DFT results

1. Mg2BaSi2O7 in C2/c, uniaxial [100] strain of -2%: hybrid DFT (HSE06) calculated band gap Eg 6.54 eV
2. C2H4N2Se2 in P21/c: r²SCAN+D4 calculated band gap Eg 1.97 eV
3. MoCr3 intermetallic in Cmcm: DFT (PBEsol) calculated band gap Eg 0.00 eV
4. Ti2ZnGa3 intermetallic in Cmmm, -1.5% axial strain along [100] at fixed cross-section: hybrid DFT (HSE06) calculated band gap Eg 0.00 eV
5. Ir7Al3 intermetallic in C2/m, +2% biaxial strain parallel to (010): MS-PBEl calculated band gap Eg 0.00 eV
6. BaSrBi4O12 in C2/m, -0.8% biaxial strain in the (001) plane: DFT (PBEsol) calculated band gap Eg 1.34 eV
7. calcium nickel arsenide (CaNi2As2) in P4/nmm, -4.5% biaxial strain parallel to (001): BLYP calculated band gap Eg 0.00 eV [expt.: unstrained CaNi2As2 (I4/mmm): band gap 0 eV (a metal, no gap)]
8. InSiO3 in P-31m: TASK calculated band gap Eg 3.34 eV
9. BiSc2SbSe6 in Cm: DD-RSH-CAM calculated band gap Eg 1.48 eV
10. ZrSe2 in P4/nmm: hybrid DFT (HSE06) (remark: doubtful) calculated band gap Eg 0.62 eV [expt.: ZrSe2 (P-3m1): band gap 1.2 eV]
11. TaAuLi2Se2S2 in Fmm2: r²SCAN0 calculated band gap Eg 2.22 eV
12. lead vanadium oxide (Pb2VO4) in I4/mmm: PBEsol+SOC calculated band gap Eg 0.00 eV
13. cubic Hf3N4 in I-43d, +2.4% axial strain along [111] at fixed cross-section: vdW-DF-cx calculated band gap Eg 0.93 eV [expt.: unstrained Hf3N4 (cubic Th3P4 type, I-43d): band gap 1.8 eV (nearly direct; spectroscopy combined with theory, soft X-ray spectroscopy)]
14. YI3, sheet: EV93 calculated band gap Eg 2.21 eV
15. In2Sr3O4Te2 in R-3m, at a pressure of 3 GPa: HSE06+D3(BJ) (remark: doubtful: it relaxed to a cell whose proportions differ from the given one's by over 8%) calculated band gap Eg 0.00 eV
16. Pb4Zn2S3Te3 in P3m1, at 3 GPa: r²SCANh calculated band gap Eg 1.06 eV
17. Ni3PdPt4Pb4 intermetallic in I4mm, (100) in-plane biaxial strain of +3%, no out-of-plane cell relaxation: DFT (r2SCAN) calculated band gap Eg 0.00 eV
18. In2Na2S3Te in C2: AM05 calculated band gap Eg 1.82 eV
19. strontium zirconium oxide (Sr4Zr4O11) in Amm2: DFT (r2SCAN) calculated band gap Eg 0.48 eV
20. Au3AgIn3Bi2 intermetallic in C2221, at the lattice parameters of Au3AgIn3Sb2: hybrid DFT (HSE06) calculated band gap Eg 0.00 eV
21. Ca4As2ClI in R-3m: PBE0 calculated band gap Eg 2.97 eV
22. Zr3Bi2Sb in Cmcm: HSE12s calculated band gap Eg 0.00 eV
23. As4Te5 in P21/m: HSE06+D3 calculated band gap Eg 1.38 eV
24. Mo4Te7Se in Cm, (100) in-plane biaxial strain of -3.6%, no out-of-plane cell relaxation: DFT (r2SCAN) calculated band gap Eg 0.78 eV